First-principles data

* dolomite-type BaB2TiO6 (space group R-3): DFT-r2SCAN (remark: doubtful) isotropic average of the lattice thermal conductivity tensor at 300 K 2.713 W m-1 K-1, κ$_{lat}$ ⊥ c at 300 K 3.593 W m-1 K-1, c-axis phonon thermal conductivity κ$_{ph}$ at T = 300 K 0.954 W m-1 K-1, orientation-averaged phonon thermal conductivity at 300 K for isotopically pure material 2.733 W m-1 K-1
* Hg$_{2}$CdS$_{3}$ (space group P3m1, no. 156): DFT-PBEsol (remark: doubtful) isotropic average of the lattice thermal conductivity tensor at 300 K 1.678 W m-1 K-1, κ$_{lat}$ ⊥ c at 300 K 1.797 W m-1 K-1, orientation-averaged phonon thermal conductivity at 300 K for isotopically pure material 1.692 W m-1 K-1
* monoclinic Ga$_{2}$O$_{3}$, -2.4% [100] uniaxial strain: DFT-r2SCAN isotropic average of the lattice thermal conductivity tensor at 300 K 17.12 W m-1 K-1, orientation-averaged phonon thermal conductivity at 300 K for isotopically pure material 17.29 W m-1 K-1; vs experimental value: unstrained Ga2O3 (β, C2/m): thermal conductivity 21 W/(m K)
* half-Heusler ZnLiAs: PET-MAD-S 1.6 (machine-learned potential) isotropic average of the lattice thermal conductivity tensor at 300 K 6.416 W m-1 K-1, orientation-averaged phonon thermal conductivity at 300 K for isotopically pure material 6.611 W m-1 K-1
* GaAlN2 (space group R-3m), +1.6% uniaxial strain along [11-20]: PET-OMat-S (machine-learned potential) isotropic average of the lattice thermal conductivity tensor at 300 K 11.34 W m-1 K-1, κ$_{lat}$ ⊥ c at 300 K 11.59 W m-1 K-1, c-axis phonon thermal conductivity κ$_{ph}$ at T = 300 K 10.85 W m-1 K-1, orientation-averaged phonon thermal conductivity at 300 K for isotopically pure material 11.39 W m-1 K-1
* Zn$_{2}$Mg$_{5}$O$_{7}$ (space group I4/mmm, no. 139), at 2.5 GPa: DFT-r2SCAN isotropic average of the lattice thermal conductivity tensor at 300 K 21.55 W m-1 K-1, κ$_{lat}$ ⊥ c at 300 K 24.54 W m-1 K-1, orientation-averaged phonon thermal conductivity at 300 K for isotopically pure material 22.33 W m-1 K-1
* chalcopyrite SnZnSb$_{2}$: PET-OMat-S+D3(BJ) (machine-learned potential) isotropic average of the lattice thermal conductivity tensor at 300 K 8.970 W m-1 K-1, κ$_{lat}$ ⊥ c at 300 K 8.993 W m-1 K-1, c-axis phonon thermal conductivity κ$_{ph}$ at T = 300 K 8.925 W m-1 K-1, orientation-averaged phonon thermal conductivity at 300 K for isotopically pure material 9.122 W m-1 K-1; vs experimental value: thermal conductivity 4.1 W/(m K) (polycrystal, 85% dense, 295 K, less the electrons' part, laser flash)
* ZnHgSe$_{2}$ (space group P-4m2, no. 115): DFT-r2SCAN isotropic average of the lattice thermal conductivity tensor at 300 K 1.838 W m-1 K-1, κ$_{lat}$ ⊥ c at 300 K 2.084 W m-1 K-1, c-axis phonon thermal conductivity κ$_{ph}$ at T = 300 K 1.345 W m-1 K-1, orientation-averaged phonon thermal conductivity at 300 K for isotopically pure material 1.853 W m-1 K-1
* AlGaB$_{2}$N$_{4}$ (space group Amm2, no. 38), +1.6% (001) biaxial strain: PET-OMAD-S (machine-learned potential) isotropic average of the lattice thermal conductivity tensor at 300 K 48.53 W m-1 K-1, orientation-averaged phonon thermal conductivity at 300 K for isotopically pure material 50.58 W m-1 K-1
* InAl2P3 (space group I-4m2), at 6 GPa: PET-OMAD-S (machine-learned potential) isotropic average of the lattice thermal conductivity tensor at 300 K 21.38 W m-1 K-1, κ$_{lat}$ ⊥ c at 300 K 25.10 W m-1 K-1, orientation-averaged phonon thermal conductivity at 300 K for isotopically pure material 21.42 W m-1 K-1
* Ga$_{4}$N$_{2}$PAs (space group I-42m, no. 121): PET-OMAD-S (machine-learned potential) isotropic average of the lattice thermal conductivity tensor at 300 K 24.09 W m-1 K-1, κ$_{lat}$ ⊥ c at 300 K 24.77 W m-1 K-1, c-axis phonon thermal conductivity κ$_{ph}$ at T = 300 K 22.71 W m-1 K-1, orientation-averaged phonon thermal conductivity at 300 K for isotopically pure material 24.56 W m-1 K-1
* Al$_{4}$PAs$_{3}$ (space group R3m, no. 160), at 4 GPa: PET-OMAD-S (machine-learned potential) isotropic average of the lattice thermal conductivity tensor at 300 K 39.72 W m-1 K-1, κ$_{lat}$ ⊥ c at 300 K 44.23 W m-1 K-1, orientation-averaged phonon thermal conductivity at 300 K for isotopically pure material 39.72 W m-1 K-1
* Al$_{4}$P$_{3}$As (space group I-42m, no. 121), +2.4% [001] uniaxial strain: PET-OMat-S (machine-learned potential) isotropic average of the lattice thermal conductivity tensor at 300 K 40.11 W m-1 K-1, κ$_{lat}$ ⊥ c at 300 K 40.82 W m-1 K-1, c-axis phonon thermal conductivity κ$_{ph}$ at T = 300 K 38.69 W m-1 K-1, orientation-averaged phonon thermal conductivity at 300 K for isotopically pure material 40.11 W m-1 K-1
* BaCaF2Br2 (space group P4mm): DFT-PBEsol (remark: doubtful: two programs disagree under PBEsol) isotropic average of the lattice thermal conductivity tensor at 300 K 1.031 W m-1 K-1, κ$_{lat}$ ⊥ c at 300 K 1.244 W m-1 K-1, c-axis phonon thermal conductivity κ$_{ph}$ at T = 300 K 0.605 W m-1 K-1, orientation-averaged phonon thermal conductivity at 300 K for isotopically pure material 1.032 W m-1 K-1
* LiBO$_{2}$ (space group I-42d, no. 122): DFT-r2SCAN isotropic average of the lattice thermal conductivity tensor at 300 K 31.85 W m-1 K-1, κ$_{lat}$ ⊥ c at 300 K 31.18 W m-1 K-1, c-axis phonon thermal conductivity κ$_{ph}$ at T = 300 K 33.18 W m-1 K-1, orientation-averaged phonon thermal conductivity at 300 K for isotopically pure material 32.82 W m-1 K-1
* ZnMg$_{2}$O$_{3}$ (space group Immm, no. 71), shear strain of +3.6% between the [010] and [100] directions: PET-MAD-S 1.6 (machine-learned potential) isotropic average of the lattice thermal conductivity tensor at 300 K 14.04 W m-1 K-1, orientation-averaged phonon thermal conductivity at 300 K for isotopically pure material 14.38 W m-1 K-1